r2SCAN meta-GGA gives SrRh4Si3 in P4/mmm (remark: without LO-TO splitting) a highest Γ-point phonon frequency of 376 cm^-1.

PBEsol+U gives cubic Rh5InS8 in F-43m, cubic (remark: without LO-TO splitting) a highest Γ-point phonon frequency of 400 cm^-1.

r²SCAN+rVV10 gives tetragonal CaSbTe2F in P4/nmm, tetragonal (remark: has imaginary modes; without LO-TO splitting) a highest Γ-point phonon frequency of 293 cm^-1.

r²SCAN+U predicts that monoclinic NiCa2TeO6 in P21/c, monoclinic (remark: without LO-TO splitting) has a highest Γ-point phonon frequency of 716 cm^-1.

r²SCAN+U predicts that monoclinic Ga2NiTeO6 in C2/c, monoclinic (remark: without LO-TO splitting) has a highest Γ-point phonon frequency of 776 cm^-1.

In experiments on Fe2CaO4 (Pnma), the highest zone-centre phonon is 661 cm⁻¹ (single crystal, 20 K, polarized Raman scattering). r²SCAN+U gives orthorhombic Fe2CaO4 in Cmcm, orthorhombic (remark: without LO-TO splitting) a highest Γ-point phonon frequency of 681 cm^-1.

Experiment gives TiPbO3 (tetragonal perovskite, P4mm) a highest zone-centre phonon of 626.8 cm⁻¹ (ceramic, 300 K, unpolarised Raman). r2SCAN meta-GGA predicts that monoclinic TiPbO3 in P2/c, monoclinic (remark: without LO-TO splitting) has a highest Γ-point phonon frequency of 895 cm^-1.

r2SCAN meta-GGA predicts that CuSbBO5 in C2/c (remark: has imaginary modes; without LO-TO splitting) has a highest Γ-point phonon frequency of 1032 cm^-1.

r2SCAN meta-GGA predicts that monoclinic W4Na2O13 in C2/m, monoclinic (remark: has imaginary modes; without LO-TO splitting) has a highest Γ-point phonon frequency of 973 cm^-1.

r²SCAN+rVV10 predicts that trigonal In2Mg3S6 in P3m1, trigonal (remark: has imaginary modes; without LO-TO splitting) has a highest Γ-point phonon frequency of 419 cm^-1.

r2SCAN meta-GGA gives rhombohedral In3BiSr2O8 in R3m, rhombohedral (remark: without LO-TO splitting) a highest Γ-point phonon frequency of 589 cm^-1.

r²SCAN+rVV10 predicts that orthorhombic Sb3AsS6 in Pmc21, orthorhombic (remark: without LO-TO splitting) has a highest Γ-point phonon frequency of 368 cm^-1.

r²SCAN+U predicts that monoclinic BaMo2P4O14 in C2/c, monoclinic (remark: without LO-TO splitting) has a highest Γ-point phonon frequency of 1235 cm^-1.

r2SCAN meta-GGA gives monoclinic MgAg2SiSe3S in Cm, monoclinic (remark: without LO-TO splitting) a highest Γ-point phonon frequency of 469 cm^-1.

r²SCAN+rVV10 predicts that monoclinic Ga4BaSe7 in Pc, monoclinic (remark: without LO-TO splitting) has a highest Γ-point phonon frequency of 298 cm^-1.

r2SCAN meta-GGA gives Ag4Bi2O5 in Pnna (remark: without LO-TO splitting) a highest Γ-point phonon frequency of 607 cm^-1.

r2SCAN meta-GGA predicts that monoclinic IrBi2SrO6 in P21/c, monoclinic (remark: has imaginary modes; without LO-TO splitting) has a highest Γ-point phonon frequency of 614 cm^-1.

r²SCAN+rVV10 predicts that tetragonal HgAg2GeTe4 in I-4, tetragonal (remark: without LO-TO splitting) has a highest Γ-point phonon frequency of 212 cm^-1.

r2SCAN meta-GGA gives Cr3AlB4 in Pmmm (remark: without LO-TO splitting) a highest Γ-point phonon frequency of 925 cm^-1.

r²SCAN+rVV10 gives triclinic CuBi2F12 in P-1, triclinic (remark: without LO-TO splitting) a highest Γ-point phonon frequency of 595 cm^-1.

r²SCAN+rVV10 predicts that monoclinic Ag2BaGeSe3S in Cm, monoclinic (remark: has imaginary modes; without LO-TO splitting) has a highest Γ-point phonon frequency of 377 cm^-1.

r²SCAN+U gives rhombohedral Cr3FeMn2O8 in R-3m, rhombohedral (remark: without LO-TO splitting) a highest Γ-point phonon frequency of 664 cm^-1.

r²SCAN+rVV10 gives cubic GeV4Te8 in F-43m, cubic (remark: has imaginary modes; without LO-TO splitting) a highest Γ-point phonon frequency of 250 cm^-1.

r2SCAN meta-GGA predicts that LiRaYS3 in Cmcm (remark: without LO-TO splitting) has a highest Γ-point phonon frequency of 444 cm^-1.

r2SCAN meta-GGA predicts that rhombohedral MoSc6O12 in R-3, rhombohedral (remark: without LO-TO splitting) has a highest Γ-point phonon frequency of 805 cm^-1.

r2SCAN meta-GGA predicts that rhombohedral PdBaF6 in R-3m, rhombohedral (remark: has imaginary modes; without LO-TO splitting) has a highest Γ-point phonon frequency of 578 cm^-1.

r2SCAN meta-GGA gives monoclinic UNa5O6 in C2/m, monoclinic (remark: without LO-TO splitting) a highest Γ-point phonon frequency of 655 cm^-1.

r2SCAN meta-GGA predicts that orthorhombic CrIn2TeO8 in Cmmm, orthorhombic (remark: without LO-TO splitting) has a highest Γ-point phonon frequency of 777 cm^-1.

r2SCAN meta-GGA predicts that α-ZnP2O6 in C2/c (remark: without LO-TO splitting) has a highest Γ-point phonon frequency of 1260 cm^-1.

r2SCAN meta-GGA gives ZrCoSn in P-62m (remark: without LO-TO splitting) a highest Γ-point phonon frequency of 259 cm^-1.

r2SCAN meta-GGA gives trigonal V2DyK3O8 in P-3m1, trigonal (remark: without LO-TO splitting) a highest Γ-point phonon frequency of 966 cm^-1.

r2SCAN meta-GGA predicts that orthorhombic CdLi2SiO4 in Pnma, orthorhombic (remark: without LO-TO splitting) has a highest Γ-point phonon frequency of 967 cm^-1.